Simulation summary

Within r²SCAN, CaMg2Ga2N4 (space group Cm) is found to have a volume of 12.5 Å³/atom. Within r²SCAN, tetragonal CuHg3Mg5 (space group I4mm, no. 107) is found to have a volume of 19.5 Å³/atom. Experimentally, BaNiO3 (P63/mmc) has a volume of 13.20 Å³/atom (diffraction). 2H-barium nickelate (space group P6_3/mmc, no. 194) was studied in r²SCAN, where its volume equals 13.2 Å³/atom. Within r²SCAN+rVV10, Ba4Ti3SnO12 (space group Cm) (no spin) is found to have a volume of 13.0 Å³/atom. orthorhombic AuCdCsSe2 (space group Cmme, no. 67) was studied in r²SCAN+rVV10, where its volume equals 30.1 Å³/atom. Within r²SCAN, scheelite-type barium tungstate is found to have a volume of 16.8 Å³/atom. Experimentally, KO5Sb3 (P21/c) has a volume of 18.39 Å³/atom (diffraction). Within r²SCAN, monoclinic KO5Sb3 (space group P2_1/c, no. 14) is found to have a volume of 19.1 Å³/atom. Within r²SCAN, monoclinic CuLa2 (space group C2/m, no. 12) is found to have a volume of 29.1 Å³/atom. Experimentally, LaPO4 (P21/c) has a volume of 12.79 Å³/atom (diffraction). tetragonal LaPO4 (lanthanum phosphate) (space group I4_1/a, no. 88) was studied in r²SCAN, where its volume equals 12.4 Å³/atom. Within r²SCAN, hexagonal C5ErNb4 (space group P6_3/mmc, no. 194) is found to have a volume of 12.0 Å³/atom. triclinic AlCNS2 (space group P-1, no. 2) was studied in r²SCAN+rVV10, where its volume equals 17.5 Å³/atom. rhombohedral Ca2S4SnSr (space group R-3m, no. 166) was studied in r²SCAN, where its volume equals 24.8 Å³/atom. Sn5Te4 (space group P-3m1) was studied in r²SCAN, where its volume equals 31.5 Å³/atom. When NbBr4 (C2/m) is measured, the volume is 28.93 Å³/atom (298 K, diffraction). NbBr4 (space group C2/m) was studied in r²SCAN+D4, where its volume equals 29.6 Å³/atom. orthorhombic LiGaH4 (lithium gallium hydride) (space group Cmcm, no. 63) was studied in r²SCAN+rVV10, where its volume equals 10.4 Å³/atom. Within r²SCAN+U, trigonal LiMo3O8Y (space group P3m1, no. 156) is found to have a volume of 11.5 Å³/atom. Within r²SCAN, hexagonal GaMgPd (space group P6_3/mmc, no. 194) is found to have a volume of 16.2 Å³/atom. Within r²SCAN, hexagonal BaCd3Pd2 (space group P6/mmm, no. 191) (ISPIN = 1) is found to have a volume of 23.3 Å³/atom. Measurements on Mg2SiO4 (Pnma) find a volume of 10.37 Å³/atom (diffraction). forsterite (magnesium orthosilicate) (space group Pnma, no. 62) was studied in HSE06, where its volume equals 10.3 Å³/atom. Within r²SCAN, monoclinic AcKNb2O7 (space group Cc, no. 9) is found to have a volume of 13.8 Å³/atom. Within r²SCAN+rVV10, monoclinic Al3Co2Na5O10 (space group C2/m, no. 12) is found to have a volume of 9.3 Å³/atom. Within r²SCAN, rhombohedral Li8Tc (space group R-3, no. 148) is found to have a volume of 18.1 Å³/atom. RbAuC4 (space group P6/mmm) was studied in PBE, where its volume equals 18.9 Å³/atom. In the lab, TlI (Cmcm) shows a volume of 38.86 Å³/atom (diffraction). orthorhombic TlI (thallium iodide) (space group Cmcm, no. 63) was studied in r²SCAN, where its volume equals 40.2 Å³/atom. Within r²SCAN+rVV10, orthorhombic CaNaO6Ta2 (space group Amm2, no. 38) is found to have a volume of 11.5 Å³/atom. orthorhombic BaCoP2 (space group Cmcm, no. 63) was studied in r²SCAN, where its volume equals 22.1 Å³/atom. Within PBE, Zr5Ga3 (space group I4/mcm) is found to have a volume of 20.3 Å³/atom. Within r²SCAN, Na2MgGeO4 (space group C2221) is found to have a volume of 13.6 Å³/atom. Within r²SCAN, tetragonal AsCoNTh (space group P4/nmm, no. 129) is found to have a volume of 17.1 Å³/atom. In experiments on FeSe2Tl (C2/m), the volume is 25.75 Å³/atom (diffraction). orthorhombic FeSe2Tl (space group Fdd2, no. 43) was studied in r²SCAN+rVV10, where its volume equals 27.5 Å³/atom. trigonal Au3Bi2CsNa2 (space group P-3m1, no. 164) was studied in r²SCAN+rVV10, where its volume equals 33.8 Å³/atom. rhombohedral Cs2Pb2Te3 (space group R32, no. 155) was studied in r²SCAN, where its volume equals 56.8 Å³/atom.